First-principles data

## La$_2$Rh$_4$CuNiB$_2$ (space group #139)
PBEsol results
remark: without LO-TO splitting
ω$_{max}$(Γ): 610 cm^-1

## MgZnPb$_2$As$_4$ (space group #82)
PET-OMat-S (machine-learned potential) results
remark: without LO-TO splitting
ω$_{max}$(Γ): 283 cm^-1

## RbMgAsCl$_6$ (space group #149)
PBEsol results
remark: without LO-TO splitting
ω$_{max}$(Γ): 317 cm^-1

## Hf$_6$Nb$_2$MoIn$_3$ (space group #65)
r2SCAN results
remark: without LO-TO splitting
ω$_{max}$(Γ): 197 cm^-1

## zinc-blende HgSe (space group #216), -0.5% axial strain in the [111] direction
LDA results
remark: without LO-TO splitting
ω$_{max}$(Γ): 138 cm^-1
experimental value: unstrained HgSe (F-43m): highest zone-centre phonon 132 cm⁻¹ (far-infrared reflectivity)

## LiInP (space group #164)
PET-MAD-S 1.6 (machine-learned potential) results
remark: without LO-TO splitting
ω$_{max}$(Γ): 371 cm^-1

## CdHgTe2 (space group R3m)
r2SCAN results
remark: without LO-TO splitting
ω$_{max}$(Γ): 148 cm^-1

## K$_2$NaLiZn$_2$O$_4$ (space group #8)
PBEsol results
remark: without LO-TO splitting
ω$_{max}$(Γ): 586 cm^-1

## VBiO$_5$ (space group #15), ε$_{biax}$ = +1.5% in the (001) plane
r2SCAN results
remark: without LO-TO splitting
ω$_{max}$(Γ): 896 cm^-1

## Zr$_2$GeC (space group #160), at the lattice parameters of Ti$_2$GeC
HSE06 results
remark: without LO-TO splitting
ω$_{max}$(Γ): 726 cm^-1

## GaAlAsSb (space group #26), ε$_{biax}$ = +1% in the (100) plane
PBEsol+D3(BJ) results
remark: without LO-TO splitting
ω$_{max}$(Γ): 354 cm^-1

## Cd$_3$Zn$_3$SeTe$_5$ (space group #156), uniaxial ε_[0001] = +3%, ε$_⊥$ = 0
PBEsol results
remark: without LO-TO splitting
ω$_{max}$(Γ): 204 cm^-1

## LaYCuZn (space group #216)
AM05 results
remark: without LO-TO splitting
ω$_{max}$(Γ): 147 cm^-1

## Cs$_2$H$_2$FCl$_3$ (space group #42), +1.2% axial strain in the [100] direction
PBEsol results
remark: without LO-TO splitting
ω$_{max}$(Γ): 2607 cm^-1

## CaHN (space group I4mm), on the lattice of SrHN
r²SCAN+D3(BJ) results
remark: without LO-TO splitting
ω$_{max}$(Γ): 3302 cm^-1

## VNi2Zn (space group P4/mmm)
PBEsol results
remark: without LO-TO splitting
ω$_{max}$(Γ): 304 cm^-1

## KHSe (space group R3m)
r2SCAN results
remark: without LO-TO splitting
ω$_{max}$(Γ): 2376 cm^-1

## ZrS3 (space group P21/m), +3% uniaxial strain along [010], other dimensions held
HSE06+D3(BJ) results
remark: without LO-TO splitting
ω$_{max}$(Γ): 557 cm^-1
experimental value: unstrained ZrS3 (P21/m): highest zone-centre phonon 530 cm⁻¹ (Raman)

## La$_2$N (space group #123)
PBEsol results
remark: without LO-TO splitting
ω$_{max}$(Γ): 260 cm^-1

## ZrNbSe$_4$ (space group #10)
HSE06+D3(BJ) results
remark: without LO-TO splitting
ω$_{max}$(Γ): 304 cm^-1

## LuCuGe (space group #186)
PET-OMAD-S (machine-learned potential) results
remark: without LO-TO splitting
ω$_{max}$(Γ): 214 cm^-1

## LuRhPt (space group Imma)
PBEsol results
remark: without LO-TO splitting
ω$_{max}$(Γ): 281 cm^-1

## IrAgCu$_2$ (space group #123), 5 GPa
LDA results
remark: without LO-TO splitting
ω$_{max}$(Γ): 271 cm^-1

## HgZn$_3$Se$_3$Te (space group #156)
r2SCAN results
remark: without LO-TO splitting
ω$_{max}$(Γ): 226 cm^-1

## CaLaIn$_4$ (space group #44)
PET-OMat-S (machine-learned potential) results
remark: without LO-TO splitting
ω$_{max}$(Γ): 152 cm^-1

## KBiZr$_2$O$_6$ (space group #99)
r2SCAN results
remark: without LO-TO splitting
ω$_{max}$(Γ): 771 cm^-1

## GaAl$_2$B$_2$Sb$_5$ (space group #160)
r2SCAN results
remark: without LO-TO splitting
ω$_{max}$(Γ): 570 cm^-1

## PtNi$_2$Ga (space group #123)
HSE06 results
remark: without LO-TO splitting
ω$_{max}$(Γ): 238 cm^-1

## Nb$_4$W (space group #87), ε$_{biax}$ = +1.5% in the (001) plane
HSE12 results
remark: doubtful: the k-mesh, or the interpolation on it, may be too coarse; without LO-TO splitting
ω$_{max}$(Γ): 226 cm^-1

## ordered Ta$_{0.5}$Nb$_{0.5}$Bi (space group #25)
PET-MAD-S 1.6 (machine-learned potential) results
remark: without LO-TO splitting
ω$_{max}$(Γ): 229 cm^-1

## Zr2CoRh (space group P4/mmm)
MACE-MPA-0 (machine-learned potential) results
remark: without LO-TO splitting
ω$_{max}$(Γ): 198 cm^-1

## rhombohedral Bi$_2$Se$_3$, +2.4% axial strain in the [11$\bar{2}$0] direction
LDA results
remark: without LO-TO splitting
ω$_{max}$(Γ): 177 cm^-1
experimental value: unstrained Bi2Se3 (R-3m): highest zone-centre phonon 177.7 cm⁻¹ (4 K, Raman scattering)